First-principles data

NbAlN2 (P-6) was studied in SevenNet-l3i5 (machine-learned potential), where its volume equals 11.0 Å3/atom.

Within PBEsol, pyrite-type PtP2 (Pa-3) (+1.5% biaxial strain in the (001) plane) is found to have a volume of 15.8 Å3/atom. In the lab, unstrained PtP2 (Pa-3) shows a volume of 15.40 Å³/atom (diffraction).

Within PBE, monoclinic ordered NiSi₀.₇₅Ge₀.₂₅ (Pm) is found to have a volume of 12.7 Å3/atom.

Within EAM (force field), L11 NiCu is found to have a volume of 11.3 Å3/atom.